| Crystal | Space group | Case | measured | Method | Remark | Result |
|---|---|---|---|---|---|---|
| AuSi15C16 | I-43m | - | - | HSE06 | - | calculated band gap 1.0 eV |
| silver platinum selenide AgPt2Se4 | P2/m, No. 10 | - | - | a fit to the RPA's screening (on r²SCAN's bands) | - | inverse range of the screening 1.27 Å⁻¹ |
| sodium zirconium oxide Na2ZrO3 | C2/c, No. 15 | - | - | HSE06 | - | calculated least direct gap 5.47 eV; calculated band gap with spin-orbit coupling 5.37 eV |
| RhSb16Si16Te47 | P1 | - | - | r²SCAN+rVV10 | - | density 5.55 g/cm³; energy above competing phases 32 meV/atom; cohesive energy 3.19 eV/atom; states at Fermi level 0.11 per eV per atom |
| barium gold antimonide Ba6Au3Sb | P21/m, No. 11 | - | - | r2SCAN | - | bulk modulus 23 GPa |
| (100) Zr4SiAs surface | P4/mcc, No. 124 | - | - | r2SCAN | - | work function 4.0 eV |
| ordered Mg0.5Zn0.5S | P-4m2, No. 115 | - | - | a calculation of effective masses (r²SCAN on HSE06's structure, without spin-orbit coupling) | - | electron mass in the lightest direction 0.24 mₑ; electron mass in the heaviest direction 0.26 mₑ; density-of-states mass of the electrons 0.24 mₑ; electrons' distance to the next band at their edge 0.81 eV; electrons' least distance to the next band, among the states near their edge 0.77 eV; distance from the electrons' edge to the other spin's 0.00 eV |
| FeNi15Sb4 | P21/m | - | - | r2SCAN | the magnetic order is undecided | largest atomic moment 3.26 μB; magnetisation 0.27 T; size of the spin polarisation at Fermi level 21 %; lead of parallel spins over the best other order 0.0 meV per magnetic atom |
| magnesium mercury zinc selenide Mg2HgZnSe4 | I-42m, No. 121 | - | - | r2SCAN | - | volume 26 Å³/atom |
| LaPdSb2 | P4/nmm | (101) surface | - | r²SCAN+rVV10 | - | surface energy 0.9 J/m2 |
| neodymium thorium palladium silicide NdTh2Pd2Si4 | C2/m, No. 12 | - | - | r2SCAN | - | bulk modulus 120 GPa |
| (001) ramsdellite TiO2 surface | Pnma, No. 62 | - | TiO2 (P42/mnm): ionisation energy 7.36 eV (single crystal, (001) face, photoelectron spectroscopy) | r2SCAN | - | ionization potential 7.9 eV |
| Y3Ni6Sn5 intermetallic | Immm, No. 71 | - | - | r2SCAN | - | density 7.90 g/cm³; energy above competing phases 17 meV/atom; cohesive energy 4.56 eV/atom; states at Fermi level 0.79 per eV per atom |
| lead lanthanum oxide PbLa2O2 | I4/mmm, No. 139 | - | - | r²SCAN+rVV10 | - | formation energy -2.8 eV/atom |
| niobium vanadium carbide NbV5C3 | C2/m, No. 12 | - | - | r²SCAN+rVV10 | - | density 6.13 g/cm³; energy above competing phases 110 meV/atom; cohesive energy 6.54 eV/atom; states at Fermi level 0.64 per eV per atom |
| NiAs-type ScTe | P63/mmc | - | - | r²SCAN+rVV10 | - | elongation of the equilibrium shape 1.15; flatness of the equilibrium shape 1; share of the equilibrium shape on its main form of face 45 %; mean surface energy of the equilibrium shape 0.85 J/m²; formation energy of a 5 nm particle -1.181 eV per atom; sphericity of the equilibrium shape 0.93 |